Crystal & Symmetry & System & Theory & Result & lab value \\
\hline
cubic SrTiO$_{3}$ & - & - & PBE & Poisson's ratio (Hill average) 0.235; longitudinal speed of sound in a polycrystal 7.929 km/s; transverse speed of sound in a polycrystal 4.670 km/s; elastic Debye temperature 668.9 K & Poisson's ratio 0.23, longitudinal speed of sound 8.029 km/s (perovskite, cubic, 298 K, Hill average of single-crystal constants, ultrasonic pulse), transverse speed of sound 4.778 km/s (perovskite, 298 K, Hill average of single-crystal elastic constants, ultrasonic pulse), Debye temperature 515 K (from heat capacity below 9 K, on a single crystal) \\
cubic MnZrF$_{6}$ & - & - & PBE & Poisson's ratio (Hill average) 0.343; longitudinal speed of sound in a polycrystal 5.825 km/s; transverse speed of sound in a polycrystal 2.850 km/s; elastic Debye temperature 364.2 K & - \\
ZrC & Fm-3m & on the lattice of NbC & PBEsol & Poisson's ratio (Hill average) 0.264; longitudinal speed of sound in a polycrystal 9.572 km/s; transverse speed of sound in a polycrystal 5.422 km/s; elastic Debye temperature 807.1 K & unstrained ZrC (NaCl type, Fm-3m): Debye temperature 690 K (from elastic constants); unstrained ZrC (cubic, Fm-3m): Poisson's ratio 0.19 \\
Heusler Ru$_{2}$TiSn & Fm-3m & - & r2SCAN & Poisson's ratio (Hill average) 0.276; longitudinal speed of sound in a polycrystal 6.234 km/s; transverse speed of sound in a polycrystal 3.467 km/s; elastic Debye temperature 463.1 K & - \\
RuO2 & Pa-3 & - & r2SCAN & Poisson's ratio (Hill average) 0.275; longitudinal speed of sound in a polycrystal 8.261 km/s; transverse speed of sound in a polycrystal 4.603 km/s; elastic Debye temperature 722.0 K & RuO2 (P42/mnm): Debye temperature 569 K (single crystal, calorimetric, T^3 term of specific heat) \\
SrHfO$_{3}$ & Pm-3m & in the SrTiO$_{3}$ lattice & PBE & Poisson's ratio (Hill average) 0.298; longitudinal speed of sound in a polycrystal 7.508 km/s; transverse speed of sound in a polycrystal 4.026 km/s; elastic Debye temperature 580.7 K & unstrained SrHfO3 (orthorhombic perovskite, Pnma): longitudinal speed of sound 6118 m/s, or 6.118 km/s (ceramic, 298 K, 91% dense, ultrasonic pulse-echo), transverse speed of sound 3531 m/s, or 3.531 km/s (ceramic, 298 K, 91% dense, ultrasonic pulse-echo), Debye temperature 490 K (ceramic, from elastic constants, 91% dense, ultrasonic pulse-echo) \\
PdAs$_{2}$ & Pa-3 & - & r2SCAN & Poisson's ratio (Hill average) 0.277; longitudinal speed of sound in a polycrystal 5.200 km/s; transverse speed of sound in a polycrystal 2.890 km/s; elastic Debye temperature 364.0 K & - \\
BiNaCs$_{2}$F$_{6}$ & Fm$\bar{3}$m & - & optB88-vdW & Poisson's ratio (Hill average) 0.273; longitudinal speed of sound in a polycrystal 3.755 km/s; transverse speed of sound in a polycrystal 2.097 km/s; elastic Debye temperature 258.9 K & - \\
CsHgF$_{3}$ & Pm-3m & in the CsPbF$_{3}$ lattice & PBEsol & Poisson's ratio (Hill average) 0.290; longitudinal speed of sound in a polycrystal 2.634 km/s; transverse speed of sound in a polycrystal 1.432 km/s; elastic Debye temperature 168.9 K & - \\
C & Fd-3m & - & AM05 & Poisson's ratio (Hill average) 0.075; Vickers hardness (empirical estimate) 78.07 GPa; longitudinal speed of sound in a polycrystal 17.86 km/s; transverse speed of sound in a polycrystal 12.11 km/s; elastic Debye temperature 2207 K & Poisson's ratio 0.07 (diamond, 298 K), Vickers hardness 7000 kgf/mm² (diamond), longitudinal speed of sound 18 km/s (diamond, 293 K), transverse speed of sound 12.8 km/s (diamond), Debye temperature 2230 K (diamond, low-temperature value) \\
NiH & Fm-3m & - & PBE & Poisson's ratio (Hill average) 0.344; longitudinal speed of sound in a polycrystal 6.138 km/s; transverse speed of sound in a polycrystal 2.994 km/s; elastic Debye temperature 538.0 K & Debye temperature 366 K \\
cubic perovskite CaSnO$_{3}$ & Pm-3m & - & PBE & Poisson's ratio (Hill average) 0.265; longitudinal speed of sound in a polycrystal 7.119 km/s; transverse speed of sound in a polycrystal 4.028 km/s; elastic Debye temperature 560.8 K & CaSnO3 (orthorhombic, Pnma): longitudinal speed of sound 6.97 km/s (polycrystal), transverse speed of sound 4.02 km/s (polycrystal) \\
Sc3SnC & Pm-3m & - & PBE & Poisson's ratio (Hill average) 0.184; longitudinal speed of sound in a polycrystal 6.673 km/s; transverse speed of sound in a polycrystal 4.153 km/s; elastic Debye temperature 513.9 K & - \\
cesium hexachlororuthenate & Fm$\bar{3}$m, no. 225 & - & PBEsol & Poisson's ratio (Hill average) 0.281; longitudinal speed of sound in a polycrystal 2.386 km/s; transverse speed of sound in a polycrystal 1.317 km/s; elastic Debye temperature 142.8 K & - \\
ZnO & Fm-3m & in the NiO lattice & optB88-vdW & Poisson's ratio (Hill average) 0.351; longitudinal speed of sound in a polycrystal 7.421 km/s; transverse speed of sound in a polycrystal 3.553 km/s; elastic Debye temperature 572.0 K & unstrained ZnO (P63mc): transverse speed of sound 2835 m/s (ceramic, microwave sintered, extrapolated to zero porosity, ultrasonic velocity), Debye temperature 419 K (298 K, from elastic constants, sound velocities); unstrained ZnO (hexagonal, point group 6mm, P63mc): longitudinal speed of sound 6400 m/s (single crystal, extensional mode); unstrained ZnO (wurtzite, P63mc): Poisson's ratio 0.35 (Voigt average from measured single-crystal stiffnesses) \\
rock-salt MgS & Fm-3m & - & PBEsol & Poisson's ratio (Hill average) 0.216; longitudinal speed of sound in a polycrystal 7.504 km/s; transverse speed of sound in a polycrystal 4.516 km/s; elastic Debye temperature 574.0 K & - \\